First-principles data

orthorhombic cadmium(II) telluride (CdTe) [Pnma] / r²SCAN+rVV10 / gap slope with pressure: -154 meV/GPa / calculated gap slope with log volume: 2.46 eV / hydrostatic bulk modulus: 15.9 GPa [lab value: CdTe (F-43m): pressure slope of the gap = 80 meV/GPa, bulk modulus = 42.1 GPa]
Sr4Hf3TiO12 [P-1] / r2SCAN / gap slope with pressure: 22.7 meV/GPa / calculated gap slope with log volume: -3.86 eV / hydrostatic bulk modulus: 170 GPa
Ge2ON2 [Cc] / r2SCAN / gap slope with pressure: 66.9 meV/GPa / calculated gap slope with log volume: -6.80 eV / calculated least direct gap slope with log volume: -7.16 eV / hydrostatic bulk modulus: 102 GPa
tetragonal Cu₂GaInS₄ [I4̄] / r2SCAN / gap slope with pressure: 53.5 meV/GPa / calculated gap slope with log volume: -4.24 eV / calculated least direct gap slope with log volume: -4.24 eV / hydrostatic bulk modulus: 79.3 GPa
AgHg2BS4 [Pmn21] / r2SCAN / gap slope with pressure: 48.8 meV/GPa / calculated gap slope with log volume: -3.27 eV / calculated least direct gap slope with log volume: -3.22 eV / hydrostatic bulk modulus: 67.0 GPa
tetragonal hafnium titanate (HfTiO₄) [I4₁/a] / r2SCAN / gap slope with pressure: 5.7 meV/GPa / calculated gap slope with log volume: -1.22 eV / calculated least direct gap slope with log volume: -1.84 eV / hydrostatic bulk modulus: 215 GPa [lab value: HfTiO4 (columbite-type (alpha-PbO2), disordered cations, Pbcn): bulk modulus = 147 GPa (ceramic, 300 K, high-pressure x-ray diffraction)]
La3AlCrS7 [P21] / r2SCAN / gap slope with pressure: -22.7 meV/GPa / calculated gap slope with log volume: 1.38 eV / calculated least direct gap slope with log volume: 1.39 eV / log moment slope with log volume: 0.26 / hydrostatic bulk modulus: 61.1 GPa
cubic zinc fluorozirconate / r2SCAN / gap slope with pressure: -34.2 meV/GPa / calculated gap slope with log volume: 3.09 eV / calculated least direct gap slope with log volume: 3.09 eV / hydrostatic bulk modulus: 90.3 GPa